Calculated properties

Measurements on C10H8IN3NiO (C2/m) find a volume of 12.31 Å³/atom (100 K, diffraction).
Task: estimate the r2SCAN+rVV10 result for C10H8IN3NiO in C2/m, No. 12.
Answer: volume 12 Å³/atom

Q: What does DFT (r2SCAN) give for PtAg2Zn5 in I4/mmm, No. 139?
A: The plasma frequency is 7.54 eV, the rms Fermi velocity is 11.3 ×10⁵ m/s, the resistivity times mean free path is 10.2 ×10⁻¹⁶ Ω m², the lowest plasma frequency is 6.80 eV, the highest plasma frequency is 7.88 eV and the resistivity times mean free path along best axis is 9.47 ×10⁻¹⁶ Ω m².